First-principles data

HSE06+D3(BJ) run on MgGe₂ZnO₄ (No. 25) finished: computed smallest direct gap = 1.346 eV
HSE06 run on Cs2AuH5 (I4mm) finished: computed smallest direct gap = 2.337 eV, hole mass (harmonic mean over directions) = 1.470 m_e
r2SCAN run on SnSeO₅ (No. 15) finished: computed smallest direct gap = 2.467 eV
HSE06+D3 run on neon (No. 194) finished: computed smallest direct gap = 14.73 eV; vs experiment: Ne (solid, Fm-3m): band gap = 21.4 eV (between occupied and unoccupied single-particle bands)
r²SCAN+rVV10 run on Sn₃HfS₃Se₅ (No. 156), -2% (0001) biaxial strain finished: computed smallest direct gap = 1.254 eV
r²SCANh run on NaCu₂VS₄ (No. 111), -1.2% uniaxial strain parallel to [110] finished: computed smallest direct gap = 1.990 eV
PBEsol run on LuAgSSe (No. 12) finished: computed smallest direct gap = 1.638 eV
B1WC run on K2NiF4-type calcium orthogermanate, -0.75% (001) biaxial strain finished: computed smallest direct gap = 5.437 eV
PBE0 run on zinc selenate (No. 88) finished: computed smallest direct gap = 5.345 eV
r²SCAN+rVV10 run on carbon ditelluride (No. 60) finished: computed smallest direct gap = 0.982 eV
HSE06 run on NaHg₂GaSe₃S (No. 8), in the unit cell of AgHg₂GaSe₃S finished: computed smallest direct gap = 1.406 eV
HSE06 run on RbKZnS (No. 216) finished: computed smallest direct gap = 2.606 eV, hole mass (harmonic mean over directions) = 0.680 m_e, shear modulus (Hill average) = 8.15 GPa, Young's modulus (Hill average) = 21.22 GPa, elastic constant C11 = 27.81 GPa, elastic constant C12 = 12.82 GPa
HSE06 run on indium(III) oxide (No. 36) finished: computed smallest direct gap = 2.710 eV; vs experiment: In2O3 (Ia-3): optical gap = 3.7 eV (roughly, the onset of strong absorption, above a weak onset, at an unstated temperature)
evGW0@PBEsol run on ZnHF (Pmn21), on the lattice of MgHF finished: computed smallest direct gap = 4.787 eV, median energy of the optical transitions = 8.407 eV
LC-ωPBE run on ZnTiF6 (Fm-3m) finished: computed smallest direct gap = 12.34 eV
HSE12s run on CdMgSe2 (Cmc21) finished: computed smallest direct gap = 1.609 eV
r2SCAN run on cadmium diarsenide (No. 98), -0.8% (100) biaxial strain finished: computed smallest direct gap = 1.200 eV
HSE06@PBE run on sodium antimony disulfide (No. 12) finished: computed smallest direct gap = 0.772 eV; vs experiment: NaSbS2 (alloy, Fm-3m): smallest direct gap = 2.0 eV (film, optical absorption)
HSEsol run on corundum-type Mg₄Ta₂O₉ finished: computed smallest direct gap = 5.835 eV
r2SCAN run on PbGe₂Cl₆ (No. 12), -2% uniaxial strain parallel to [100] finished: computed smallest direct gap = 3.121 eV
GW (G0W0@HSE06) run on In₂Al₃PAs₄ (No. 44), (001) in-plane biaxial strain of +3%, no out-of-plane cell relaxation finished: computed smallest direct gap = 1.697 eV
PBEsol run on MgGaScSe2STe (P1), on the lattice of MgGaAlSe2STe finished: computed smallest direct gap = 1.807 eV
PBEsol run on Hg₂Cd₆S₇Se (No. 156), (112̄0) in-plane biaxial strain of +2%, no out-of-plane cell relaxation (remark: doubtful: the gap is so narrow that the bands may be crossed or inverted) finished: computed smallest direct gap = 0.115 eV
HSE06 run on polar orthorhombic hafnia (No. 29), applied [010]–[001] shear of +3.38% finished: computed smallest direct gap = 6.338 eV, energy relative to the unstrained cell = 3.959 meV/atom, shear stress = 3.372 GPa; vs experiment: unstrained HfO2 (phase not stated): smallest direct gap = 5.9 eV
HSE06 run on H-type La2Si2O7 (P-1), +1.6% uniaxial strain along [010], other dimensions held finished: computed smallest direct gap = 6.814 eV
GW (G0W0@r²SCAN) run on C₃H₂₀Cl₂N₂O₅Pt (No. 2), at a pressure of 2 GPa finished: computed smallest direct gap = 4.688 eV
r²SCAN+D3(BJ) run on C₂H₆Cd (No. 14) finished: computed smallest direct gap = 4.266 eV
r²SCAN+D3(BJ) run on In2GaAlSb4 (P3m1) (remark: doubtful: the gap is so narrow that the bands may be crossed or inverted) finished: computed smallest direct gap = 0.029 eV
HSE06+D3(BJ) run on C₁₆H₄I₄P₄ (No. 2), at a pressure of 1.5 GPa finished: computed smallest direct gap = 1.764 eV
r²SCANh run on Cd₈SeS₃Te₄ (No. 5) finished: computed smallest direct gap = 1.648 eV
evGW@r²SCAN run on barium orthovanadate (No. 166), +1% (0001) biaxial strain finished: computed smallest direct gap = 7.391 eV; vs experiment: unstrained Ba3V2O8 (rhombohedral, R-3m): optical gap = 4.0 eV (fundamental absorption boundary, optical absorption)
HSE06 run on Ba₂MgN₆Ge₆O₆ (No. 148) finished: computed smallest direct gap = 3.987 eV